First-principles data

LaNi2Rh3 (space group P6/mmm)
functional: r2SCAN
shear modulus of elasticity: 74 GPa
elastic modulus (E): 194 GPa

LaV3O9 (space group P6_3/m)
functional: r2SCAN
shear modulus of elasticity: 13 GPa
elastic modulus (E): 33 GPa

Mg2FeTi3N6 (space group C2/m)
functional: r2SCAN
shear modulus of elasticity: 164 GPa
elastic modulus (E): 398 GPa

Pr9In2As8 (space group R-3m)
functional: r2SCAN+rVV10
shear modulus of elasticity: 43 GPa
elastic modulus (E): 107 GPa

La5Sn4 (space group Pnma)
functional: r2SCAN
shear modulus of elasticity: 23 GPa
elastic modulus (E): 60 GPa

Zr5Co4 (space group I-43m)
functional: r2SCAN
shear modulus of elasticity: 52 GPa
elastic modulus (E): 136 GPa

MgNi2(BO3)2 (space group Pnnm)
functional: r2SCAN+U
shear modulus of elasticity: 83 GPa
elastic modulus (E): 212 GPa

CsRbMo3Tc3Sb3Se3 (space group P21/m)
functional: r2SCAN+rVV10
shear modulus of elasticity: 17 GPa
elastic modulus (E): 44 GPa

Ca4Pb4Mg4W3TeO24 (space group P1)
functional: r2SCAN+rVV10
shear modulus of elasticity: 74 GPa
elastic modulus (E): 189 GPa

LiMg3Pt2Ga2 (space group P3m1)
functional: r2SCAN
shear modulus of elasticity: 38 GPa
elastic modulus (E): 99 GPa

Hf3Co2CuInSb2 (space group Imm2)
functional: r2SCAN
shear modulus of elasticity: 82 GPa
elastic modulus (E): 206 GPa

TmTi31C32 (space group C2/m)
functional: r2SCAN
shear modulus of elasticity: 184 GPa
elastic modulus (E): 445 GPa

Sc4C2SI (space group R-3m)
functional: r2SCAN
shear modulus of elasticity: 71 GPa
elastic modulus (E): 174 GPa

TlScO2 (space group R-3m)
functional: r2SCAN+rVV10
shear modulus of elasticity: 51 GPa
elastic modulus (E): 134 GPa

BaZnSi (space group I4_1md)
functional: r2SCAN
shear modulus of elasticity: 27.6 GPa
elastic modulus (E): 69.3 GPa

NaAlC (space group P4/nmm)
functional: r2SCAN
shear modulus of elasticity: 55 GPa
elastic modulus (E): 134 GPa

SnIr8Si13S11 (space group P1)
functional: r2SCAN
shear modulus of elasticity: 90 GPa
elastic modulus (E): 224 GPa

Ag2In2TeS3 (space group C2)
functional: r2SCAN+rVV10
shear modulus of elasticity: 13 GPa
elastic modulus (E): 37 GPa

TbLu3Fe4Si8 (space group Pmm2)
functional: r2SCAN
shear modulus of elasticity: 65 GPa
elastic modulus (E): 166 GPa

In2VO4(AsO4) (space group Pmma)
functional: r2SCAN
shear modulus of elasticity: 45 GPa
elastic modulus (E): 116 GPa

Ag8In3 (space group C2/m)
functional: r2SCAN
shear modulus of elasticity: 21 GPa
elastic modulus (E): 59 GPa

Sr5Y2O8 (space group Cmcm)
functional: r2SCAN+rVV10
shear modulus of elasticity: 51 GPa
elastic modulus (E): 131 GPa

NiCoO2 (space group R-3m)
functional: r2SCAN+U
shear modulus of elasticity: 86 GPa
elastic modulus (E): 225 GPa

WRuPd (space group R-3m)
functional: PBEsol
shear modulus of elasticity: 121 GPa
elastic modulus (E): 317 GPa

KBa3TaO6 (space group R-3c)
functional: r2SCAN
shear modulus of elasticity: 40 GPa
elastic modulus (E): 104 GPa

MAX-phase Ti2AlN
functional: r2SCAN
shear modulus of elasticity: 130 GPa
elastic modulus (E): 310 GPa
expt.: shear modulus 112 GPa (ultrasonic pulse echo), Young's modulus 235 GPa (ceramic, approximate; hot pressed at 1300 C, about 96% Ti2AlN with minor Ti3Al, TiN, Ti3AlN, ultrasonic)

Sc3HgC (space group Pm-3m)
functional: r2SCAN
shear modulus of elasticity: 68 GPa
elastic modulus (E): 167 GPa

Hf5Cd2B8 (space group P-3m1)
functional: r2SCAN
shear modulus of elasticity: 103 GPa
elastic modulus (E): 259 GPa

Cs2Ag2TiTe4 (space group P4_2/mcm)
functional: r2SCAN+rVV10
shear modulus of elasticity: 12 GPa
elastic modulus (E): 31 GPa

Cu3Sn4 (space group C2/m)
functional: r2SCAN
shear modulus of elasticity: 29 GPa
elastic modulus (E): 78 GPa

trisodium niobate (space group C2/m)
functional: r2SCAN
shear modulus of elasticity: 50 GPa
elastic modulus (E): 122 GPa

BaPd2Si2 (space group P4/mmm)
functional: r2SCAN
shear modulus of elasticity: 48 GPa
elastic modulus (E): 122 GPa